Task: estimate the rev-vdW-DF2 result for GeMg$_3$O$_4$ in Cm, #8.
Answer: lattice constant a 4.284 Å, lattice constant b 4.220 Å, lattice constant c 9.798 Å, density 4.005 g/cm³, mean distance to the nearest neighbour 2.019 Å and β of the conventional cell 101.2 °

Q: What does PBE+D3(BJ) give for CuIn2 in I4/mmm?
A: The lattice constant a is 3.092 Å, the lattice constant c is 12.48 Å, the density is 8.162 g/cm³ and the mean distance to the nearest neighbour is 2.835 Å.

Q: What does DFT (PBEsol) give for TiNiSi2 in P4/mmm (-0.75% biaxial strain in the (110) plane)?
A: The lattice constant a is 3.768 Å, the lattice constant c is 3.471 Å, the density is 5.485 g/cm³, the mean distance to the nearest neighbour is 2.561 Å, the shortest distance from Si to its first shell of neighbours is 2.561 Å and the longest distance from Si to its first shell of neighbours is 2.682 Å.

As measured, unstrained Tl2Ba2CuO6 (I4/mmm) has a = 3.87, c = 23.24 Å (single crystal, single-crystal X-ray diffraction) and a density of 8.06 g/cm³.
Task: estimate the DFT (PBE) result for Tl-2201 (Tl-2201) in I4/mmm, #139 (uniaxial strain ∥ [110]: +3%).
Answer: lattice constant a 3.951 Å, lattice constant c 23.61 Å, density 7.602 g/cm³, mean distance to the nearest neighbour 2.144 Å, shortest distance from Cu to its first shell of neighbours 1.976 Å and longest distance from Cu to its first shell of neighbours 1.976 Å

Q: What does r2SCAN meta-GGA give for CNTa$_2$W$_2$ in P2/m, #10?
A: The lattice constant a is 4.766 Å, the lattice constant b is 3.066 Å, the lattice constant c is 5.330 Å, the density is 16.11 g/cm³, the mean distance to the nearest neighbour is 2.137 Å and the β of the conventional cell is 90.12 °.

Q: What does r2SCAN meta-GGA give for Ni4Sn3Si in Pm (-1.5% biaxial strain in the (010) plane)?
A: The lattice constant a is 5.658 Å, the lattice constant b is 3.684 Å, the lattice constant c is 5.915 Å, the density is 8.338 g/cm³, the mean distance to the nearest neighbour is 2.417 Å and the shortest distance from Si to its first shell of neighbours is 2.250 Å.

Q: What does DFT (PBEsol) give for HfTa2Nb2N5 in I4mm?
A: The lattice constant a is 3.097 Å, the lattice constant c is 22.32 Å, the density is 12.35 g/cm³, the mean distance to the nearest neighbour is 2.180 Å, the shortest distance from N to its first shell of neighbours is 2.141 Å and the longest distance from N to its first shell of neighbours is 2.372 Å.

Q: What does DFT (PBE) give for ordered CdS$_{0.5}$Se$_{0.5}$ in R$\bar{3}$m, #166?
A: The lattice constant a is 3.963 Å, the lattice constant c is 19.45 Å, the density is 6.323 g/cm³ and the mean distance to the nearest neighbour is 2.787 Å.